According to r2SCAN+U, CaLa3Ti4O12 in Pm has a maximum integrated spin magnetization within an atomic sphere of 0.61 μB and a total energy of the lowest non-AM ordering minus that of the lowest AM ordering of -59 meV per magnetic atom.
At the DFT-r2SCAN level, cubic CoRhCuGe in F$\bar{4}$3m, No. 216 shows a maximum integrated spin magnetization within an atomic sphere of 1.45 μB.
At the r2SCAN+rVV10 level, Cs2NiP2S6 in P21/c shows a maximum integrated spin magnetization within an atomic sphere of 1.45 μB and a total energy of the lowest non-AM ordering minus that of the lowest AM ordering of -1.1 meV per magnetic atom.
According to r2SCAN+U, monoclinic LiNi(CO$_{3}$)(SO$_{4}$) in P2$_{1}$, No. 4 has a maximum integrated spin magnetization within an atomic sphere of 1.43 μB and a total energy of the lowest non-AM ordering minus that of the lowest AM ordering of -8.0 meV per magnetic atom.
At the r2SCAN+U level, monoclinic FrCo$_{3}$O$_{6}$ in C2/m, No. 12 shows a maximum integrated spin magnetization within an atomic sphere of 1.05 μB.
At the DFT-r2SCAN level, monoclinic SrCuCrSe$_{3}$ in P2$_{1}$/m, No. 11 shows a maximum integrated spin magnetization within an atomic sphere of 2.95 μB.
According to r2SCAN+rVV10, monoclinic Gd(NO$_{3}$)$_{3}$ in P2$_{1}$/c, No. 14 has a maximum integrated spin magnetization within an atomic sphere of 6.89 μB, an average spin splitting in the highest 1 eV of occupied states of 0.007 eV, an average spin splitting in the lowest 1 eV of unoccupied states of 0.007 eV and a total energy of the lowest non-AM ordering minus that of the lowest AM ordering of 0.0 meV per magnetic atom.
According to r2SCAN+U, cubic Be$_{3}$Mn$_{4}$Si$_{3}$O$_{12}$Se in P$\bar{4}$3n, No. 218 has a maximum integrated spin magnetization within an atomic sphere of 4.12 μB, an average spin splitting in the highest 1 eV of occupied states of 0.026 eV, an average spin splitting in the lowest 1 eV of unoccupied states of 0.050 eV and a total energy of the lowest non-AM ordering minus that of the lowest AM ordering of 0.0 meV per magnetic atom.
At the r2SCAN+U level, monoclinic SrFe$_{2}$O$_{4}$ in P2$_{1}$/c, No. 14 shows a maximum integrated spin magnetization within an atomic sphere of 3.69 μB, an average spin splitting in the highest 1 eV of occupied states of 0.009 eV, an average spin splitting in the lowest 1 eV of unoccupied states of 0.004 eV and a total energy of the lowest non-AM ordering minus that of the lowest AM ordering of 33 meV per magnetic atom.
According to r2SCAN+U, CuMgPdF6 in P42nm has a maximum integrated spin magnetization within an atomic sphere of 1.40 μB, an average spin splitting in the highest 1 eV of occupied states of 0.073 eV, an average spin splitting in the lowest 1 eV of unoccupied states of 0.063 eV and a total energy of the lowest non-AM ordering minus that of the lowest AM ordering of 0.1 meV per magnetic atom.
At the DFT-r2SCAN level, Gd3InO6 in Cmc21 shows a maximum integrated spin magnetization within an atomic sphere of 6.87 μB, an average spin splitting in the highest 1 eV of occupied states of 0.015 eV, an average spin splitting in the lowest 1 eV of unoccupied states of 0.004 eV and a total energy of the lowest non-AM ordering minus that of the lowest AM ordering of 0.1 meV per magnetic atom.
According to r2SCAN+U, Ti3V2O9 in C2/c has a maximum integrated spin magnetization within an atomic sphere of 1.42 μB and a total energy of the lowest non-AM ordering minus that of the lowest AM ordering of -26 meV per magnetic atom.
Experiment gives BaYMn2O5 (P4/nmm) an ordered moment of 3.91 μB (for Mn, powder neutron diffraction). According to r2SCAN+U, tetragonal BaYMn$_{2}$O$_{5}$ in P4/nmm, No. 129 has a maximum integrated spin magnetization within an atomic sphere of 3.88 μB.
According to DFT-r2SCAN, tetragonal TiTaMoCo in P4mm, No. 99 has a maximum integrated spin magnetization within an atomic sphere of 1.32 μB.
At the DFT-r2SCAN level, tetragonal ZrHg in P4/mmm, No. 123 shows a maximum integrated spin magnetization within an atomic sphere of 0.50 μB.
According to DFT-r2SCAN, tetragonal HfTi$_{2}$Bi in P4/mmm, No. 123 has a maximum integrated spin magnetization within an atomic sphere of 0.92 μB.